DFT results

r²SCAN run on TbPd2Sn [Fm-3m], (111) surface finished: surface energy = 1.25 J m-2
r²SCAN+rVV10 run on perovskite CrPrO3 finished: mean atomic volume = 11.5 Å³ per atom; vs lab value: CrPrO3 (Pm-3m): volume 11.77 Å³/atom (diffraction)